cadmium selenide (CdSe) (Fm-3m); DFT-LDA (remark: doubtful); electronic density of states near the Fermi level (within about 0.2 eV): 0.197 states/eV per atom
h-boron nitride (P6_3/mmc), +1% biaxial strain in the (0001) plane, other dimensions held; rev-vdW-DF2; E(ε) − E(0): 5.711 meV/atom; mean in-plane stress σ_∥ (positive = tensile): 10.31 GPa
InAlN2 (P3m1); DFT (PBEsol); elastic tensor component C33: 310.2 GPa; elastic tensor component C44: 59.51 GPa; Poisson's ratio (Voigt–Reuss–Hill average): 0.306; Vickers hardness H_V from an empirical formula: 10.89 GPa; polycrystalline P-wave velocity: 6.869 km s⁻¹; polycrystalline shear wave velocity: 3.633 km s⁻¹
VSnO4 (Cmmm); PBE+U; magnetic moment per atom: 0.17 μ_B/atom
TiIrCo2Si4 (Pm); PW91; theoretical bandgap energy: 0.00 eV
CoCd2TeO6 (Fm-3m), on the lattice of CoPb2TeO6; DFT (PBE); spin polarisation in the vicinity of the Fermi level: -93.11 %; maximum spin magnetic moment on a single atom: 2.555 μB
MnFeB8 (P2/m), -3% uniaxial strain along [001]; DFT (PBE) (remark: doubtful); E(ε) − E(0): 17.66 meV/atom
YTlS2 (P6_3/mmc); DFT-LDA; atomic volume: 24.2 Å^3/atom
Ruddlesden-Popper Sr2HfO4; GW (G0W0@PBE); theoretical bandgap energy: 5.43 eV
Pd6GeSi2 (P-6); r2SCAN meta-GGA (remark: doubtful: it includes the strain energy of another functional's geometry); formation enthalpy: -0.65 eV per atom
AlGa3O6 (Cm), -1% biaxial strain in the (010) plane; DFT (PBEsol) (remark: doubtful); harmonic average of the effective mass of holes over crystal directions: 0.887 m₀
cubic lanthanum aluminate (Pm-3m), +4.5% biaxial strain in the (111) plane; DFT (PBE); lattice constant a: 3.911 Å; D_calc: 5.952 g cm⁻³; ⟨d_NN⟩: 2.106 Å; shortest bond length from O to its first coordination sphere: 1.956 Å; largest O–ligand distance in the first coordination shell: 1.956 Å; out-of-plane strain normal to (111): -1.927 %; vs measured: unstrained LaAlO3 (perovskite, Pm-3m): a = 3.78 Å; unstrained LaAlO3 (perovskite, R-3c): density = 6.532 g/cm³ (from unit-cell volume)
yttrium oxide (Y2O3) (Pbcn); HSE06@PBE; theoretical lowest direct band-gap energy E_dir: 6.145 eV; vs measured: Y2O3 (Ia-3): band gap = 5.6 eV (approximate)
Cu2NbBiO6 (R-3); SevenNet-l3i5 (machine-learned potential); atomic volume: 13.1 Å^3/atom
Hg2ZnTe3 (C2), +0.5% uniaxial strain along [100]; PET-OMat-S+D3(BJ) (machine-learned potential); E(ε) − E(0): 0.095 meV/atom; stress along the uniaxial loading direction (positive for tension): 0.224 GPa
cubic perovskite strontium titanate, -0.5% uniaxial strain along [001]; rigid-ion Morse (force field); atomic volume: 12.1 Å^3/atom; vs measured: unstrained SrTiO3 (Pm-3m): volume = 11.85 Å³/atom (diffraction)
Pt3Fe2Ni5 (P4/mmm); DFT (PBE) (remark: doubtful); lattice parameter c: 13.77 Å
In2AlP2As (P3m1); PBE0@PBE; theoretical lowest direct band-gap energy E_dir: 1.722 eV
YRe2SiC (Cmcm); DFT (PBEsol); lattice constant a: 3.914 Å; length of lattice vector b: 10.79 Å; lattice parameter c: 7.230 Å; D_calc: 10.91 g cm⁻³; ⟨d_NN⟩: 2.190 Å; shortest bond length from C to its first coordination sphere: 1.931 Å
SrLiSn (P6_3/mmc), +0.5% biaxial strain in the (0001) plane; DFT (PBEsol); atomic volume: 27.6 Å^3/atom
V2Al5 (P4/mbm), -0.5% uniaxial strain along [100]; DFT (PBEsol); electronic density of states near the Fermi level (within about 0.4 eV): 0.595 states/eV per atom; E(ε) − E(0): 0.258 meV/atom; stress along the uniaxial loading direction (positive for tension): -1.127 GPa
copper(I) bromide-IV (P4/nmm), +2.25% biaxial strain in the (001) plane, other dimensions held; PBE+D3(BJ) (remark: doubtful: a control may not isolate what it is meant to, or may not be quite as described; without LO-TO splitting); highest phonon wavenumber at q = 0 (without LO–TO splitting): 162 cm^-1; vs measured: unstrained CuBr (F-43m): highest zone-centre phonon = 138 cm⁻¹ (single crystal, 80 K, Raman)
molybdenum dibromide dioxide (MoO2Br2) (Cc), +3% shear strain between [001] and [010]; HSE06@PBE; theoretical bandgap energy: 2.31 eV
cadmium chloride (CdCl2) (R-3m), +0.75% biaxial strain in the (0001) plane; rev-vdW-DF2 (remark: without LO-TO splitting); highest phonon wavenumber at q = 0 (without LO–TO splitting): 222 cm^-1